First-principles data

CsSe3 in P-1, no. 2 | vdW-DF2 | calculated smallest direct gap 0.864 eV
HgBiAsSe in R3m, no. 160 | r²SCAN+D3(BJ) | calculated smallest direct gap 0.588 eV
C10H14O4Pt in P-1, no. 2, -0.8% (001) biaxial strain | HSE06+D3 | calculated smallest direct gap 3.697 eV | energy relative to the unstrained cell 0.351 meV/atom | mean in-plane stress, positive in tension -0.267 GPa
ordered In0.5Al0.5O in Cm, no. 8 | DFT-PBEsol (remark: doubtful: it relaxed to a cell whose proportions differ from the given one's by over 8%) | calculated smallest direct gap 0.339 eV
Al7Sb5As2 in R3m, no. 160, +1% (0001) biaxial strain | DFT-HSE06 | calculated smallest direct gap 1.082 eV
PAt3 in R-3, +0.75% biaxial strain in the (0001) plane | DD-PBE0 | calculated smallest direct gap 1.756 eV
C4H8N3O4P in P1, no. 1, under an applied pressure of 4.5 GPa | LMBJ | calculated smallest direct gap 4.240 eV
RbK5P2 in P3m1 | WC | calculated smallest direct gap 0.364 eV
ordered AlP0.5Sb0.5 in I-42d, no. 122, -2.4% uniaxial deformation along [100] | DFT-r2SCAN | calculated smallest direct gap 1.564 eV
C8H8I4 in P21/c, no. 14, +2% uniaxial deformation along [010] | HSE06+D3(BJ) | calculated smallest direct gap 3.583 eV | hole mass (harmonic mean over directions) 1.257 m_e
α-PbO2-type SnO2, -4.5% (100) biaxial strain | optB88-vdW | calculated smallest direct gap 1.343 eV; vs lab value: SnO2 (Pbcn): band gap = 3.74 eV (film, optical transmission)
ZnGa2SnO6 in R3 | DSH | calculated smallest direct gap 4.856 eV
bromoform (CHBr3) in P63, at 1.5 GPa | DFT (LDA) | calculated smallest direct gap 3.422 eV
CoAsO4 in C2/m, no. 12 | LDA (VWN) | calculated smallest direct gap 1.028 eV
ordered AlSe0.25S0.75 in Cm, no. 8 | DFT (LDA) | calculated smallest direct gap 1.143 eV
C14H8Se2 in P21/c, no. 14 | rVV10 | calculated smallest direct gap 2.272 eV
Li2SiO3 in Cmc21, no. 36, +2.4% uniaxial deformation along [010] | HSE06@PBE | calculated smallest direct gap 7.329 eV
BaNiO3 in P63mc, no. 186, +2% (10-10) biaxial strain | DFT-HSE06 | calculated smallest direct gap 3.172 eV
C6H4BClF3NO2 in C2/c, no. 15 | N12-SX | calculated smallest direct gap 4.983 eV
C6H4BrNO3 in P21/c | PBE0 | calculated smallest direct gap 3.163 eV
KLuO2 in P63/mmc, no. 194 | AM05 | calculated smallest direct gap 3.697 eV
HgGaCl4 in P-1, no. 2 | r²SCAN+D3(BJ) | calculated smallest direct gap 3.227 eV
MgCdZnSe3 in P63mc, no. 186, under an applied pressure of 1.5 GPa | SCAN0 | calculated smallest direct gap 3.099 eV | median energy of the optical transitions 7.678 eV
Ra4SrTe5 in R-3m, on the lattice of Ba4SrTe5 | DFT-HSE06 | calculated smallest direct gap 2.734 eV
N in P-1, no. 2, +0.75% uniaxial deformation along [010] | HSE06+D3(BJ) | calculated smallest direct gap 9.213 eV | hole mass (harmonic mean over directions) 4.893 m_e; vs lab value: N2 (Pa-3): optical gap = 8.5 eV (film, 6 K, VUV absorption)
CdSnO3 in R-3c, no. 167 | DD-r²SCANH | calculated smallest direct gap 3.089 eV | median energy of the optical transitions 10.64 eV; vs lab value: CdSnO3 (Pnma): band gap = 3.0 eV (powder)
Y3Lu3Ta2O14 in C2, no. 5 | mBJ | calculated smallest direct gap 4.659 eV
C5H8Se3 in C2/c, no. 15 | HLE17 | calculated smallest direct gap 2.064 eV
Cd3Mg3SSe5 in P3m1, no. 156 | M06-SX | calculated smallest direct gap 2.313 eV | hole mass (harmonic mean over directions) 0.471 m_e
Cs2CaZn2Te4 in C2/m, no. 12 | DFT-r2SCAN | calculated smallest direct gap 1.715 eV
SnGaBr5 in Immm, no. 71 | optB88-vdW | calculated smallest direct gap 0.892 eV
Pb3Hg5S8 in P3m1, no. 156 | DFT-PBEsol | calculated smallest direct gap 0.160 eV